Calculated properties

cubic MgN4Sn3 (Pm-3m)
functional: HSE06
atomic volume: 12.6 Å³ per atom

trigonal Hg3SSe2 (P3m1)
functional: Stillinger-Weber (force field)
atomic volume: 27.1 Å³ per atom

TaNi6Si (P4/mmm)
functional: r2SCAN
atomic volume: 11.2 Å³ per atom

ZnO2 (Pa-3)
functional: PET-OMat-S+D3(BJ) (machine-learned potential)
atomic volume: 9.9 Å³ per atom

monoclinic C5H5Cl3Zr (P2_1/m), at 1.5 GPa
functional: HSE06+D3
atomic volume: 13.9 Å³ per atom

monoclinic As3Ge2Hg2P (C2), C2 order with 42% unlike pairs
functional: SevenNet-l3i5 (machine-learned potential)
atomic volume: 25.8 Å³ per atom

trigonal Al6OsReU4 (P-3m1), +3% uniaxial strain along [0001]
functional: LDA
atomic volume: 17.3 Å³ per atom

CaLaIrZn (Amm2), -2.25% uniaxial strain along [001]
functional: r2SCAN
atomic volume: 24.3 Å³ per atom

orthorhombic In5Zn (Pmma)
functional: MACE-MPA-0 (machine-learned potential)
atomic volume: 25.6 Å³ per atom

trigonal Ir3Ru3W2 (P-3m1)
functional: HSE12s+SOC
atomic volume: 13.9 Å³ per atom

PdIn (Pm-3m), -3% biaxial strain in the (111) plane
functional: PET-OMAD-S (machine-learned potential)
atomic volume: 16.7 Å³ per atom

InAl7N2As6 (Pmm2)
functional: PET-OMAD-S (machine-learned potential)
atomic volume: 19.7 Å³ per atom

trigonal GeHfO8Si2 (P3)
functional: PBEsol
atomic volume: 18.7 Å³ per atom

rhombohedral Al4C5Zr2 (R-3m), +1.5% uniaxial strain along [1-100]
functional: PBEsol
atomic volume: 12.0 Å³ per atom
experiment: unstrained Al4C5Zr2 (R3m): volume = 11.86 Å³/atom (diffraction)

trigonal Cu3Ni2Pd4Sn3 (P3m1)
functional: r2SCAN
atomic volume: 14.8 Å³ per atom

rhombohedral Ir3Sc4 (R-3m), +0.5% uniaxial strain along [11-20]
functional: HSE06
atomic volume: 18.6 Å³ per atom

orthorhombic GaTaW2 (Ama2)
functional: r2SCAN
atomic volume: 15.9 Å³ per atom

orthorhombic Al7FeNb2Ti2 (Imm2)
functional: r2SCAN
atomic volume: 15.3 Å³ per atom

In2AsP (Imm2)
functional: PET-OMAD-S (machine-learned potential)
atomic volume: 21.5 Å³ per atom

tetragonal CdHg2MgSe4 (I-42m), +1% biaxial strain in the (110) plane
functional: SevenNet-0 (machine-learned potential)
atomic volume: 30.0 Å³ per atom

TiRh4ZnCdAl (P4mm), +1% uniaxial strain along [001]
functional: SevenNet-0 (machine-learned potential)
atomic volume: 14.8 Å³ per atom

orthorhombic AuNb6V (Amm2)
functional: PET-MAD-S 1.6 (machine-learned potential)
atomic volume: 17.5 Å³ per atom

triclinic Al2As6BGaIn2 (P1), P1 order with 55% unlike pairs
functional: PBEsol
atomic volume: 22.7 Å³ per atom

orthorhombic GaLiSe4Zn2 (Amm2)
functional: MACE-MPA-0 (machine-learned potential)
atomic volume: 24.1 Å³ per atom

trigonal CInNbV (P-3m1)
functional: HSE06
atomic volume: 14.5 Å³ per atom

hexagonal Xe (P6_3/mmc), at 8 GPa
functional: HSE06+D3
atomic volume: 37.1 Å³ per atom

monoclinic CdLi2Se3SiTe (Cm)
functional: PBEsol+U
atomic volume: 24.9 Å³ per atom

hexagonal Co3Ir3Ta2 (P-6m2)
functional: r2SCAN
atomic volume: 13.5 Å³ per atom

NiOBr (Pmmn)
functional: BEEF-vdW
atomic volume: 17.8 Å³ per atom

orthorhombic O4PdPtRb2 (Amm2)
functional: LDA
atomic volume: 19.6 Å³ per atom

rhombohedral Ni3O7Zn (R-3)
functional: PBEsol
atomic volume: 10.0 Å³ per atom

trigonal AsN5Sc6 (P31m), +0.5% biaxial strain in the (0001) plane
functional: HSE06
atomic volume: 15.8 Å³ per atom